intermetallic Pt$_5$Ni$_4$ [I4/mmm, No. 139], (110)-oriented surface, slab thickness = 11.3 Å | DFT (r2SCAN) | net moment 0.65 μB/atom
W2Mo3S2Se8 [Cm], sheet, 2 layers | PET-MAD-S 1.6+D3(BJ) (machine-learned potential) | cleavage energy 0.49 J/m2
YSc$_5$N$_6$ (yttrium scandium nitride) [P4/mmm, No. 123], $\mathrm{v_{Sc}}^{×}$ defect (site 2 of 3), 48-atom supercell | hybrid DFT (HSE06) (remark: doubtful: the moment doesn't fit the electron count, so bands are partly filled on this k-mesh) | calculated widest gap near the Fermi level 0.601 eV | calculated gap between filled and empty levels 0.000 eV | net spin moment of the cell 1.75 μB | largest spin moment on one atom 0.238 μB
K$_3$NiO$_2$ (potassium nickel oxide) [P4$_2$/mnm, No. 136] | r2SCAN+rVV10 | net moment 0.17 μB/atom
SnAl$_4$GeTe$_2$ [I$\bar{4}$, No. 82] | DFT (r2SCAN) | bulk modulus 51 GPa
intermetallic Pd$_2$AgSn [Fm$\bar{3}$m, No. 225], (110)-oriented surface, slab thickness = 6.8 Å | DFT (r2SCAN) | surface energy 1.05 J/m2
bcc W, $\mathrm{Y_{W}}$ defect, sublattice concentration 1/32 | r2SCAN+SOC | substitution energy 2.36 eV
ZrMo$_2$N$_3$ (zirconium molybdenum nitride) [P6$_3$/mcm, No. 193] | hybrid DFT (HSE06) | density of states within about 0.4 eV of the Fermi level 0.382 states/eV per atom
NiSe [P-3m1], sheet, 1 layer | r2SCAN+rVV10 | energy of formation -0.20 eV/atom
Pb$_4$Sr$_2$I$_5$Br$_7$ [Pm, No. 6] | PET-OMat-S (machine-learned potential) (remark: doubtful: it includes the strain energy of another functional's geometry) | energy of formation -1.32 eV/atom
Al$_4$GaInCdLa [P4mm, No. 99] | WC | calculated band gap 0.00 eV
A15 IrNb$_3$, $\mathrm{Cd_{Nb}}$ defect, sublattice concentration 1/24 | DFT (PBEsol) | density of states within about 0.4 eV of the Fermi level 0.735 states/eV per atom
BeTlBr$_3$ (beryllium thallium bromide) [C2/m, No. 12], (001)-oriented surface, slab thickness = 5.4 Å | DFT (LDA) | calculated smallest direct gap 3.803 eV
Pt12AuSb3 [P4/mmm], Fe substituting for Pt (site 1 of 5), 1 in 24 | DFT (PBEsol) | substitution energy -0.14 eV
CdAt$_3$ [C2, No. 5], $\mathrm{v_{At}}^{×}$ defect (site 3 of 4), 32-atom supercell | DD-r2SCANH (remark: doubtful) | calculated widest gap near the Fermi level 1.610 eV
BiI (bismuth iodide) [P$\bar{1}$, No. 2], $\mathrm{v_{I}}^{×}$ defect (site 3 of 4), 32-atom supercell | r2SCAN+rVV10 | net spin moment of the cell 1 μB | largest spin moment on one atom 0.400 μB
intermetallic LaRh$_2$Cu$_4$ [I4/mmm, No. 139], $\mathrm{v_{La}}^{×}$ defect, 28-atom host supercell, chemical potentials taken from the elemental phases | SevenNet-l3i5 (machine-learned potential) | defect formation energy 3.08 eV
intermetallic ZrAuIn [F$\bar{4}$3m, No. 216], (110)-oriented surface, slab thickness = 11.3 Å | HSE12s | calculated band gap 0.00 eV
BaPt2Al2 [I4/mmm] | SevenNet-l3i5 (machine-learned potential) | energy of formation -0.98 eV/atom
Sr$_2$SiO$_4$ [I4/mmm, No. 139] | DFT (PBEsol) (remark: doubtful) | hole mass (harmonic mean over directions) 1.146 m_e
beta-MoZnO$_4$, $\mathrm{Ti_{Zn}}$ defect, sublattice concentration 1/4 | DFT (r2SCAN) | calculated widest gap near the Fermi level 2.155 eV | calculated gap between filled and empty levels 0.165 eV; vs experimental value: undoped MoZnO4 (P2/c): band gap = 3.17 eV (powder, diffuse reflectance)
Ag3InAl2Se6 [I-4] | r2SCAN+rVV10 | calculated widest gap near the Fermi level 1.209 eV | calculated gap between filled and empty levels 1.209 eV
SrMgGaGe$_2$ (strontium magnesium gallium germanide) [I$\bar{4}$m2, No. 119], (100)-oriented surface, slab thickness = 4.3 Å | DFT (r2SCAN) (remark: doubtful: it includes the strain energy of another functional's geometry) | surface energy 0.81 J/m2
TaNbAu4 [Cmmm] | PBEsol+DMFT | calculated band gap 0.00 eV